DFT results

1. iron monoxide in Immm: r2SCAN+U cell volume per atom 10.2 Å³/atom [measured: FeO (R-3m): volume = 10.05 Å³/atom (10 K, diffraction)]
2. V2MoO7 in P-1: r2SCAN+U+rVV10 cell volume per atom 10.4 Å³/atom
3. CsFeI3 in C2/c: r2SCAN+U+rVV10 cell volume per atom 38.6 Å³/atom
4. chromous sulfide in Cmcm: r²SCAN cell volume per atom 17.5 Å³/atom [measured: CrS (P63/mmc): volume = 14.81 Å³/atom (diffraction)]
5. HfFeNi4 in F-43m: r²SCAN cell volume per atom 12.4 Å³/atom
6. HfMo2O5 in C2/c: r2SCAN+rVV10 cell volume per atom 11.2 Å³/atom
7. HoCu2O4 in C2/c: HSE cell volume per atom 10.7 Å³/atom
8. BaAlSn3 in Cm: r²SCAN cell volume per atom 31.1 Å³/atom
9. LaYSc2O6 in Pmn2_1: r²SCAN cell volume per atom 12.8 Å³/atom
10. VCr2CoAs3 in C2/m: r2SCAN+rVV10 cell volume per atom 15.2 Å³/atom
11. KBaSb in F-43m: r²SCAN cell volume per atom 46.7 Å³/atom
12. BaCaCl4F16 in I-4: r2SCAN+rVV10 cell volume per atom 14.0 Å³/atom
13. Ac4Fe4NiGe7 in Cm: r²SCAN cell volume per atom 21.4 Å³/atom
14. BaSrTiF6 in P4/nmm: r2SCAN+U cell volume per atom 16.5 Å³/atom
15. BC3N in R3m: r²SCAN cell volume per atom 5.8 Å³/atom
16. SmAgUO5 in P2_1/c: r2SCAN+rVV10 cell volume per atom 14.4 Å³/atom
17. KBiTiReO6 in R3m: HSE cell volume per atom 12.8 Å³/atom
18. Co2Ni3In in P-3m1: r²SCAN cell volume per atom 12.4 Å³/atom
19. BaCuFeF6 in P21/c: r2SCAN+U cell volume per atom 13.7 Å³/atom
20. Zn3RuO5 in P6_3/mmc: r²SCAN cell volume per atom 11.4 Å³/atom
21. In2WN2 in P-3m1: r²SCAN cell volume per atom 15.9 Å³/atom
22. copper sesquioxide in Fdd2: r²SCAN cell volume per atom 9.8 Å³/atom
23. Y2RuO5 in C2/m: r²SCAN cell volume per atom 13.2 Å³/atom
24. Sr3VO5 in C2/m: r2SCAN+U cell volume per atom 14.3 Å³/atom
25. YRhOsS5 in P-1: r2SCAN+rVV10 cell volume per atom 17.0 Å³/atom
26. MnRhGe in P63/mmc: r²SCAN cell volume per atom 14.4 Å³/atom [measured: MnRhGe (Ima2): volume = 14.71 Å³/atom (diffraction)]
27. Mo4RhB4 in Pmmm: r²SCAN cell volume per atom 11.3 Å³/atom
28. Fe2O(AsO4) in Pnma: r2SCAN+U cell volume per atom 12.2 Å³/atom
29. Mn2Co4AlSi in R-3m: r²SCAN cell volume per atom 11.1 Å³/atom
30. AgRhTe2 in R3m: r²SCAN cell volume per atom 25.1 Å³/atom
31. WB2O5 in P2_1/c: r2SCAN+U cell volume per atom 8.5 Å³/atom
32. Cr3Ni3Pd in P4/mmm: r²SCAN cell volume per atom 12.4 Å³/atom